DFT results

When TlI (Pm-3m) is measured, a = 4.2 Å (cP2). At the SCAN level, CsCl-type TlI shows a unit-cell edge length a of 4.226 angstrom.
According to r2SCAN0, monoclinic Li₂SO₄·H₂O (space group P2₁) (on the r2SCAN structure) has a calculated lowest direct bandgap of 8.81 eV.
Experimentally, Ag (Fm-3m) has a shear modulus of 28 GPa (fcc), a Young's modulus of 76 GPa (fcc, 293 K), a Poisson's ratio of 0.37 (fcc), a C11 of 119 GPa (single crystal) and a C12 of 93.4 GPa (single crystal, 293 K). According to PBE, Ag (space group Fm-3m) has an effective isotropic shear modulus μ of 27.4 GPa, an E_iso of 74.7 GPa, an aggregate Poisson's ratio of 0.363, a C11 of 111 GPa, a C12 of 81.3 GPa and a C13 of 81.3 GPa.
Measurements on FeAl (Pm-3m) find a volume of 12.32 Å³/atom (diffraction). According to r2SCAN0, cubic FeAl (space group Pm3̄m) has a mean atomic volume of 14 Å³/atom.